Computed values

1. ZnS in P63/mmc, started as P63/mmc: DFT-LDA (remark: doubtful: it includes the strain energy of another functional's geometry) formation energy -0.62 eV atom⁻¹; vs measured: ZnS (F-43m): formation enthalpy -206 kJ/mol (298 K, thermochemical tables)
2. tetragonal Sr₂RuTaO₆ in P4/mmm, no. 123, -0.8% biaxial strain in the (001) plane: r2SCAN meta-GGA density of states N(E) averaged over approximately E_F ± 0.2 eV 0.177 states/eV per atom, degree of spin polarisation around E_F -81.36 %, largest atomic spin magnetic moment 0.814 Bohr magnetons, elastic strain energy 2.630 meV per atom, direction-averaged in-plane stress σ_ip (positive for tension) -3.857 GPa
3. double perovskite Ba2NiMoO6 in Fm-3m: SevenNet-0 (machine-learned potential) volume 13.7 Å³ per atom; vs measured: volume 13.03 Å³/atom (diffraction)
4. tetragonal Ba₂Hf₂N₃Cl₃ in P4̄m2, no. 115: GGA-PBE (remark: doubtful: the gap is so narrow that the bands may be inverted) hole effective mass (harmonic mean over directions) 0.600 m0
5. hexagonal SiC in P6̄m2, no. 187: WC formation energy 0.99 eV atom⁻¹; vs measured: SiC (cubic, beta, F-43m): formation enthalpy -65.3 kJ/mol, or -0.338 eV/atom (298.15 K)
6. monoclinic ordered W₀.₅Mo₀.₅SSe in Cm, no. 8: HSE03 theoretical E_gap 1.15 eV; vs measured: W0.5Mo0.5SSe (alloy, P63/mmc): optical gap 1.74 eV (nanostructure, UV-Vis absorbance)
7. tetragonal Bi₂FeAlO₆ in P4/mmm, no. 123, at 6 GPa: optB88-vdW (remark: doubtful) largest atomic spin magnetic moment 1.368 Bohr magnetons
8. hexagonal WN in P6̄m2, no. 187, -0.75% biaxial strain in the (0001) plane: r2SCAN meta-GGA volume 10.2 Å³ per atom; vs measured: unstrained WN (P-6m2): volume 10.23 Å³/atom (diffraction)
9. tetragonal ordered MgS₀.₅Se₀.₅ in P4/mmm, no. 123, +0.75% uniaxial strain along [110]: MACE-MPA-0 (machine-learned potential) volume 19.4 Å³ per atom
10. trigonal PbTi₂SiO₈ in P3m1, no. 156: rVV10 theoretical E_gap 1.60 eV
11. monoclinic TiCoGeSi₃ in C2, no. 5: SevenNet-l3i5 (machine-learned potential) lowest ω_opt(Γ) (< 0 if imaginary) 50.19 cm^-1
12. monoclinic ordered TiTa₀.₅Nb₁.₅N₃ in Cm, no. 8, -2.4% biaxial strain in the (100) plane: GGA-PBE volume 10.0 Å³ per atom
13. monoclinic CaSeS in Cc, no. 9: MACE-MPA-0 (machine-learned potential) Voigt–Reuss–Hill shear modulus 11.51 GPa, modulus of elasticity (Hill average) 30.09 GPa
14. MnS in P4/nmm, at 2 GPa: GGA-PBEsol D_calc 4.657 g/cm³, mean nearest-neighbour (NN) spacing 2.216 Å, minimum nearest-neighbour distance for Mn 2.216 Å; vs measured: MnS (α, cubic, Fm-3m) at ambient pressure: density 4 g/cm³ (298 K)
15. cubic CSi₅N₈ in F4̄3m, no. 216: GFN1-xTB (tight binding) c44 212.9 GPa, Poisson's ratio ν_H in the Hill approximation 0.204, calculated Vickers hardness (empirical relation) 30.75 GPa, longitudinal sound speed in the polycrystalline material 12.02 km/s, transverse elastic wave velocity in the polycrystal 7.326 km/s, Debye characteristic temperature from elastic data 1191 K
16. AgBiO2 in C2/m: GGA-PBEsol volume 18.0 Å³ per atom
17. rhombohedral PdAu in R3̄m, no. 166, +2.4% uniaxial strain along [1-100], other dimensions held: rev-vdW-DF2 avg. Fermi velocity v_F 4.813 10⁵ m/s, elastic strain energy 6.440 meV per atom, uniaxial stress σ (positive in tension) 5.006 GPa
18. monoclinic ordered InGa₀.₅Al₀.₅O₃ in Cm, no. 8: GGA-PBE formation energy -1.87 eV atom⁻¹
19. orthorhombic RhCo₃ in Pmm2, no. 25, +1.5% uniaxial strain along [001]: GGA-PBE total magnetic moment per atom 1.42 Bohr magnetons per atom
20. orthorhombic H₂Cd₂SiO₅ in Imm2, no. 44: GGA-PBEsol volume 13.9 Å³ per atom
21. SnGe3Si2N8 in Pm: SevenNet-0 (machine-learned potential) Debye characteristic temperature from elastic data 535.6 K
22. monoclinic NiAl₂ in P2₁/m, no. 11, +1.12% shear strain between [100] and [010]: revPBE theoretical E_gap 0.00 eV
23. rhombohedral AlInO₃ in R3c, no. 161, +1.6% biaxial strain in the (0001) plane: GGA-PBEsol length of lattice vector a 5.233 Å, length of lattice vector c 13.19 Å, D_calc 6.048 g/cm³, mean nearest-neighbour (NN) spacing 1.952 Å, min. In–1NN distance 2.123 Å, longest In bond length in the first coordination shell 2.300 Å
24. beta-Ge₃N₄: r2SCAN meta-GGA (remark: doubtful: it includes the strain energy of another functional's geometry) formation energy -0.16 eV atom⁻¹; vs measured: Ge3N4 (phase not stated): formation enthalpy -0.0935 eV/atom (298 K)